Calculated properties

1. vacancy-ordered double perovskite rubidium hexabromotellurate, geometry: r2SCAN-rVV10: DD-r2SCANH with spin-orbit coupling calculated direct band gap 3.40 eV
2. wurtz-stannite copper zinc silicon sulfide, with r2SCAN cell and atomic positions: DD-r2SCANH with spin-orbit coupling calculated direct band gap 2.87 eV [experimental value: smallest direct gap 3.32 eV (wurtz-stannite, 300 K)]
3. osmium sesquisilicide [No. 60]: PBE0 calculated direct band gap 2.13 eV [experimental value: band gap 2.3 eV (direct, approximate)]
4. NaVSi2O6 pyroxene: r2SCAN0 calculated direct band gap 4.78 eV
5. Ga4SnS7 [Pc]: HSE06+D3 calculated direct band gap 3.64 eV [experimental value: band gap 3.1 eV (monoclinic)]
6. EuTiO3 [Pm-3m], on the r2SCAN structure: HISS calculated direct band gap 1.15 eV
7. P-phase NaNbO3 [Pbcm], on the r2SCAN structure: QSGW with the vertex calculated direct band gap 5.13 eV [experimental value: smallest direct gap 4.45 eV (295 K, spectroscopic ellipsometry)]
8. bismuth telluroiodide [No. 156]: B3LYP (remark: it relaxed far from the starting structure) calculated direct band gap 2.68 eV [experimental value: BiTeI (P-3m1): band gap 0.38 eV]